tetragonal MgTa2Zr [P4mm, No. 99] / sX-LDA / density of electronic states g(E) within roughly 0.2 eV on either side of the Fermi level 0.847 states/eV per atom
Sc3As2Bi [P-3m1] / PBEsol+U+SOC / density of electronic states g(E) within roughly 0.2 eV on either side of the Fermi level 0.345 states/eV per atom
tetragonal Hf4ZrRh [P4/mmm, No. 123] / PET-OMat-S (machine-learned potential) / bulk modulus B 108 GPa
A15 Nb3Rh / vdW-DF3-opt1 / cell volume per atom 16.8 Å³/atom [measured: volume = 16.73 Å³/atom (diffraction)]
MgZr2Sn [I4/mmm] / HSE / bulk modulus B 94 GPa
tetragonal CoNi2Ga [P4/mmm, No. 123] / HISS (remark: doubtful: the cell isn't fully relaxed) / lowest ω_opt(Γ) (< 0 if imaginary) 164.4 cm^-1
tetragonal Y2SiTe [P4/mmm, No. 123] / GGA-PBEsol / bulk modulus B 71 GPa
C11b HfPd2 / GGA-PBEsol / enthalpy of formation -0.80 eV/atom